Q: What does PBEsol give for the (010) surface plane of orthorhombic Pt8K2P in Amm2?
A: The surface energy is 1.2 J/m2.

Task: estimate the r2SCAN result for orthorhombic Sn2AuPd5 in Pbam.
Answer: shear modulus 48 GPa and Young's modulus 130 GPa

Q: What does HSE06 give for PbMn3InAl7Te16 in P1?
A: The formation energy is -0.6 eV/atom.

Task: estimate the r2SCANh result for triclinic Ga2Be15Zn7Te24 in P1.
Answer: formation energy -0.5 eV/atom

Q: What does r2SCAN give for tetragonal Be2Lu2SiO7 in P-42_1m?
A: The shear modulus is 98 GPa and the Young's modulus is 248 GPa.

Task: estimate the r2SCAN, against HSE06's band edges result for a magnesium interstitial (Mg_i) in cubic Al2Sr3Ge3O12 in Ia-3d.
Answer: defect's donor level, below the conduction-band bottom 1.81 eV and defect's deepest level, from the nearer band edge 1.81 eV

Q: What does r2SCAN give for Zr3WC4 in P63/mmc?
A: The formation energy is -0.8 eV/atom.

Q: What does r2SCAN give for triclinic Sr8Ca8Y7Ru8O48B in P1?
A: The volume is 13 Å³/atom.

Task: estimate the r2SCAN+rVV10 result for tetragonal MoNbS in P4/nmm.
Answer: calculated band gap 0.0 eV

Q: What does r2SCAN give for tetragonal PdNi2Co in P4/mmm?
A: The largest atomic moment is 2.16 μB, the magnetisation is 0.96 T, the size of the spin polarisation at Fermi level is 78 % and the lead of parallel spins over the best other order is 73 meV per magnetic atom.

Task: estimate the G0W0 from r2SCAN result for K2MgTiO4 in Pca21.
Answer: calculated least direct gap by G0W0 with spin-orbit coupling 6.79 eV and calculated excess of the least direct gap over the band gap by G0W0 with spin-orbit coupling 0.00 eV

Task: estimate the r2SCAN result for tetragonal AlGaZn2Li2As4 in I-42m.
Answer: calculated band gap 1.2 eV

Task: estimate the r2SCAN+rVV10, against HSE06's band edges result for Ga on Ge's site in GeSBrCl in Pna21 (remark: relaxed again to a b axis 6% shorter than its try's).
Answer: defect's donor level, below the conduction-band bottom 3.52 eV, defect's acceptor level, above the valence-band top 1.19 eV and defect's deepest level, from the nearer band edge 1.19 eV

Q: What does r2SCAN give for the (011) surface plane of orthorhombic NiGe (remark: on (011), S next to Ni, H to Ge)?
A: The barrier to splitting adsorbed H2S in r2SCAN is 0.19 eV and the transition-state energy for splitting H2S in r2SCAN is -0.12 eV.

Q: What does r2SCAN give for rhombohedral Ni3GeTe2 in R3m (NM calculation)?
A: The calculated band gap is 0.0 eV.

Task: estimate the HSE06 (on a learned potential's structures, which DFT didn't relax again where its forces were small, with any size correction from that potential's own relaxations, and in HSE06's lattice) result for orthorhombic Hf2LiO4F in Cmcm (ion: Cu, by: interstitial, directions: 1).
Answer: migration barrier for interstitial Cu along the easiest path, by HSE06 0.64 eV

Task: estimate the r2SCAN result for the (101) surface of Sr3Al10Si2 in C2/m.
Answer: work function 3.8 eV

Task: estimate the r2SCAN result for cubic Tm3DyO6 in Ia-3.
Answer: electronic permittivity by r2SCAN 3.74

Q: What does r2SCAN give for monoclinic ThBeN2 in P2_1/c?
A: The density is 9.06 g/cm³, the energy above competing phases is 98 meV/atom and the cohesive energy is 6.31 eV/atom.
In experiments on ThBeN2 (hexagonal), the density is 9.464 g/cm³ (X-ray density).

Task: estimate the r2SCAN result for orthorhombic Ru4HgPb3O14 in Pmna.
Answer: shear modulus 85 GPa and Young's modulus 213 GPa

Task: estimate the PBEsol result for the (11-21) surface plane of hexagonal Al2IrV3 in P6/mmm.
Answer: surface energy 2.4 J/m2

Q: What does HSE06 give for double perovskite MnCoLu2O6?
A: The largest atomic moment is 2.68 μB and the magnetisation is 0.66 T.
As measured, it has a saturation moment per atom of 0.6 μB (monoclinic double perovskite, ceramic, in a saturating field, 0.5 K, pulsed-field extraction magnetometry).

Q: What does r2SCAN give for YGeO in P4/nmm?
A: The shear modulus is 46 GPa and the Young's modulus is 119 GPa.

Q: What does r2SCAN give for the (001) surface plane of tetragonal AlPd2 in I4/mmm?
A: The work function is 4.7 eV.